Simulation summary

When ScNb₃Mo₂N₆ [P-6, no. 174] is calculated with DFT (r2SCAN), the density is 7.83 g/cm³, the energy above competing phases is 62 meV/atom, the cohesive energy is 6.47 eV/atom and the states at Fermi level is 0.03 per eV per atom. When vanadyl arsenate [P4/n, no. 85] is calculated with DD-RSH-CAM with spin-orbit coupling, the calculated band gap is 5.09 eV. When interstitial He in Zr5Ge4 [P1] is calculated with DFT (r2SCAN), the binding energy of one added He atom is -0.90 eV, the volume that one added He atom takes up is 3.3 Å³ and the change of the cell's net moment with one He atom added is 0.25 μB. When RbLaRu₄As₄ [P4/mmm, no. 123] is calculated with DFT (r2SCAN), the volume is 21.2 Å³/atom. When 2H-VSe2 [P63/mmc] is calculated with r2SCAN+D4, the bulk modulus is 39 GPa. In experiments on VSe2 (1T trigonal, P-3m1), the bulk modulus is 46.5 GPa (300 K, high-pressure powder x-ray diffraction). We ran DFT (r2SCAN) on TlTaF₆ [Pa-3, no. 205] and found that its net moment is 0.00 μB/atom. We ran DFT (r2SCAN) on Mg₂CdZnS₄ [Pmn2₁, no. 31] and found that its volume is 22.5 Å³/atom. We ran r2SCAN+rVV10 on BBO [R3c, no. 161] and found that its volume is 13.5 Å³/atom. As measured, it has a volume of 13.88 Å³/atom (223 K, diffraction). When LiNi₂Ge₂ [P-3m1, no. 164] is calculated with DFT (r2SCAN), the density is 6.75 g/cm³, the energy above competing phases is 33 meV/atom, the cohesive energy is 4.01 eV/atom and the states at Fermi level is 0.29 per eV per atom. When Sn₇Ge₁₅IrSbO₄₈ [P1, no. 1] is calculated with r2SCANh, the calculated band gap is 1.76 eV. We ran DFT (r2SCAN) on Ba₁₃Ta₁₆O₄₈ [Fm-3m, no. 225] and found that its bulk modulus is 201 GPa. When TlIn₂GaO₅ [Pnma, no. 62] is calculated with DFT (r2SCAN), the calculated band gap is 2.02 eV. When Al₇Ta₁₆NbO₄₈ [Cmmm, no. 65] is calculated with DFT (r2SCAN), the volume is 10.8 Å³/atom. When ZnHfO₃ [R-3, no. 148] is calculated with G0W0 with spin-orbit coupling, the calculated band gap is 6.14 eV. When MgScAlSe₄ [P4₁22, no. 91] is calculated with DFT (r2SCAN), the energy of formation is -1.46 eV/atom. When Ni₁₂Zn₄C₃ [Im-3m, no. 229] is calculated with DFT (r2SCAN), the net moment is 0.14 μB/atom.